Simulation summary

[LDA] C28H22O2S4 (No. 14), at 3 GPa: cell volume per atom = 9 A^3/atom; vs measured: C28H22O2S4 (P21/c) at ambient pressure: volume 10.96 Å³/atom (173 K, diffraction)
[rVV10] C6H8Cl2N2Pd (No. 13): calculated energy band gap = 1.1 eV
[r²SCAN] Zn3CoLa (No. 221), at 5 GPa: cell volume per atom = 18 A^3/atom
[LAK] Zn3Se2Te (No. 119), +3% [100] uniaxial strain: electron band mass = 0.13 m0
[SevenNet-l3i5 (machine-learned potential)] α-Bi2O3 (No. 14), under uniaxial strain of +2% in the [100] direction, other dimensions fixed: E_strained − E_unstrained = 1.744 meV/atom, uniaxial stress σ (positive in tension) = 1.602 GPa
[LDA] rock-salt NaCl (Fm-3m), +2.25% biaxial strain in the (110) plane (remark: without LO-TO splitting): highest optical phonon frequency at Γ = 193 cm^-1; vs measured: NaCl (Fm-3m): highest zone-centre phonon 164 cm⁻¹ (film, far-infrared transmission)
[HSE06] Mg4Ca3BaSb4H4 (No. 107): calculated energy band gap = 0.8 eV
[PBEsol] Zr5Al15La3O37 (No. 9), with the lattice vectors of La3Al15Ti5O37 (remark: doubtful: the cell isn't fully relaxed; without LO-TO splitting): highest optical phonon frequency at Γ = 969 cm^-1
[PBEsol+DMFT] Mo2NbO6 (No. 136), -3% biaxial strain parallel to (100): largest lasting magnetic moment of any d shell in the paramagnetic regime = 0.286 μB, highest instantaneous on-site magnetic moment of the d electrons = 1.665 μB, quasiparticle mass renormalization = 1.388
[PET-OMat-S (machine-learned potential)] AlGaPd2In4 (No. 187) (remark: without LO-TO splitting): highest optical phonon frequency at Γ = 220 cm^-1
[AM05] Al6CuNi2Pt3 (No. 65), -2.25% equibiaxial strain in (001), other strain components zero: density of states within about 0.4 eV of the Fermi energy = 0.347 states/eV per atom
[HSE12s] In8Al2P8BiSb (No. 6), -2% biaxial strain parallel to (010): calculated energy band gap = 0.6 eV
[SevenNet-l3i5 (machine-learned potential)] FeNi (No. 166): cell volume per atom = 11 A^3/atom; vs measured: FeNi (P4/mmm): volume 11.49 Å³/atom (diffraction)
[PBEsol] 6H-ZnS, +1.5% [11-20] uniaxial strain: electron band mass = 0.17 m0; vs measured: unstrained ZnS (phase not stated): electron mass 0.27 m_e (300 K, zincblende and wurtzite not distinguished)
[PET-OMAD-S (machine-learned potential)] TiTa2Ge2 (P4/mbm): cell volume per atom = 16 A^3/atom
[r2SCAN+D3(BJ)] VHfBr6 (No. 162), parallel spin alignment: cell volume per atom = 30 A^3/atom